{"formula": "HfSn2S6", "sg": "P-3m1", "xc": "r²SCAN+rVV10", "theoretical band gap Eg [eV]": 1.46}
{"formula": "WNiP", "sg": "Pnma", "case": "(210) surface, no spin", "xc": "r2SCAN meta-GGA", "work function [eV]": 4.81}
{"formula": "Na5ICl4", "sg": "I4/m", "xc": "r2SCAN meta-GGA", "hole self-trapping energy [eV]": 1.01, "depth of the hole polaron level [eV]": 2.66}
{"formula": "LaIr2B2C", "sg": "No. 139", "case": "compare: mixture", "xc": "BEEF-vdW against the same mixture", "reaction energy for formation from competing phases with the BEEF-vdW functional [meV per atom]": 44}
{"formula": "Ba2IrH", "sg": "No. 156", "xc": "r2SCAN meta-GGA", "average volume per atom [Å3/atom]": 32.7}
{"formula": "Cs2KInF6:Cr³⁺ at 7 GPa", "xc": "embedded-cluster CASCI(3,5) on r²SCAN orbitals", "position of the ²E level [eV]": 1.969, "E_Stokes(⁴T_2) [eV]": 0.337, "hν_em [eV]": 1.456}
{"formula": "cubic antiperovskite Ca3GeO", "xc": "r2SCAN meta-GGA", "ρ_calc [g/cc]": 3.33, "signed distance to the hull of all other phases (positive above) [meV per atom]": -20, "energy of cohesion [eV per atom]": 4.34}
{"formula": "BN (3C polytype, 20 µm layer, dopant conc. 4E+15 cm⁻³)", "xc": "Golden-rule ionisation rates on PBE orbitals with energies corrected to HSE06", "minimum hole energy for impact ionisation [eV]": 7.93}
{"formula": "GaAs, doped with 10^18.3 cm⁻³ Zn, grown at 475 °C with anion share 0 and 10^−1 bar of hydrogen, annealed at 475 °C", "xc": "VASP (PBEsol with hybrid band edges)", "log10 hole carrier concentration (cm-3)": 18.30, "acceptor ionization energy EA [eV]": 0.0223, "log10 of the compensating charge density in e/cm³": 14.92, "dopant chemical potential relative to saturation [eV]": 0.0874}
{"formula": "ThRhSbN", "sg": "P4/nmm", "case": "(001) surface", "xc": "PET-MAD", "machine learning force field (MLFF) energy of nondissociative N2 adsorption at MLFF-relaxed geometries [eV]": -1.14}
{"formula": "C in Ga33In3N36", "xc": "VASP (PBE+U)", "energy level above the valence-band maximum (VBM) [eV]": 0.7657, "hole-capture barrier energy [eV]": 0.123, "log₁₀ of the hole capture rate constant [cm³/s]": -5.94, "Cn,rad [10⁻¹³ cm³/s]": 0.504}
{"formula": "4H-SiC crystal grown in hydrogen (10^−1 bar, 1725 °C, anion share 0.9) with Al incorporated at 10^17.7 cm⁻³", "xc": "VASP (PBEsol with hybrid band edges)", "remark": "hydrogen from H2 or its compound with the anion, whichever gives it the lower chemical potential", "log10 hole carrier concentration (cm-3)": 15.69, "log10 of the compensating charge density in e/cm³": 13.62, "dopant chemical potential relative to saturation [eV]": -1.35}
{"formula": "In4As3Sb under −2% strain", "xc": "VASP (HSE06, coarse mesh)", "direct electron Auger coefficient Cn (log10) [cm⁶/s]": -25.42, "log10 of the direct hole-hole-electron Auger recombination coefficient [cm⁶/s]": -25.78, "min(EX, EL) − EΓ [eV]": 0.884}
{"formula": "Ca2ZnTeO6", "sg": "P21/c", "xc": "r²SCAN+U, scaled to measurement", "r2SCAN+U-derived photon energy of Mn(II) emission [eV]": 1.91}
{"formula": "NaMgF3", "sg": "Pnma", "experiment": "formation enthalpy = -1716 kJ/mol (298 K)", "xc": "r2SCAN meta-GGA", "E_form [eV per atom]": -3.51}
{"formula": "GeMe(tBu)(NMe2)2, 120 °C", "xc": "PySCF (B3LYP, small basis)", "TS energy on the oxide surface [eV]": 0.41, "reaction energy E_rxn on the oxide substrate [eV]": -0.69, "log₁₀ S (selectivity for oxide)": 13.4}
{"formula": "SrMgNi4", "sg": "No. 216", "xc": "r2SCAN meta-GGA", "average volume per atom [Å3/atom]": 14.8}
{"formula": "Ni6InSbH2", "sg": "Fm-3m", "case": "no spin", "xc": "r2SCAN meta-GGA", "average volume per atom [Å3/atom]": 10.4}
{"formula": "WC/HfO2/SiO2 (t_HfO2 = 2.8 nm, t_SiO2 = 0.4 nm)", "xc": "PBEsol interface line-up with HSE06 oxide band edges", "EWF [eV]": 4.17}
{"formula": "SrNi2Ge2", "sg": "I4/mmm", "xc": "r2SCAN meta-GGA", "E_form [eV per atom]": -0.52}
{"formula": "EuPb2As2", "sg": "P-3m1", "xc": "DFT (PBE)", "average volume per atom [Å3/atom]": 31.3}
{"formula": "SrThRu4", "sg": "No. 164", "xc": "DFT (PBE)", "ρ_calc [g/cc]": 10.51, "energy of cohesion [eV per atom]": 5.82, "electronic DOS g(EF) [per eV per atom]": 1.15}
{"formula": "Ba–S complex in Al6Ga30N36", "xc": "VASP (PBE+U)", "energy level above the valence-band maximum (VBM) [eV]": 1.091, "DLTS signal peak temperature Tp [K]": 562, "energy of the luminescence band [eV]": 2.01, "Cn,rad [10⁻¹³ cm³/s]": 0.589}
{"formula": "threefold-coordinated oxygen vacancy adjacent to Ta and La in polar HfO2 at Δμ(O) = −2 eV", "xc": "HSE06 hybrid DFT", "first-electron thermal trap depth below the CBM [eV]": 2.85, "first-electron relaxation energy [eV]": 1.05, "U (correlation energy) [eV]": 0.814, "binding energy Eb [eV]": 0.308}
{"formula": "LuCdO(BO3)", "sg": "No. 62", "case": "interstitial H atom", "xc": "the study of a defect (r²SCAN, against HSE06's band edges)", "defect formation energy at mid-gap under the most favorable growth conditions [eV]": 0.46}
{"formula": "RbCu2Br3", "sg": "No. 63", "xc": "HSE06 hybrid DFT", "theoretical minimum direct energy gap [eV]": 3.41}
{"formula": "MgMo2CN2", "sg": "No. 194", "xc": "r2SCAN meta-GGA", "ρ_calc [g/cc]": 7.17, "signed distance to the hull of all other phases (positive above) [meV per atom]": 6, "energy of cohesion [eV per atom]": 5.78, "electronic DOS g(EF) [per eV per atom]": 0.09}
{"formula": "CsTi2Se3S", "sg": "R-3m", "case": "(0001) surface", "xc": "DFT (PBE)", "γ_surf [J m⁻²]": 0.18}
{"formula": "Pb(AsF6)F3", "sg": "P-1", "xc": "optB86b-vdW", "ρ_calc [g/cc]": 4.96, "signed distance to the hull of all other phases (positive above) [meV per atom]": 20}
{"formula": "Lu5ScGa10O24", "sg": "No. 5", "xc": "r2SCAN meta-GGA", "E_form [eV per atom]": -2.73}
{"formula": "K2Ag2Ca3Br10", "sg": "No. 12", "xc": "r2SCAN meta-GGA", "net magnetization [Bohr magnetons per atom]": 0.00}
{"formula": "Sr2RhTaO6", "sg": "No. 14", "xc": "r²SCAN+rVV10", "E_form [eV per atom]": -2.81}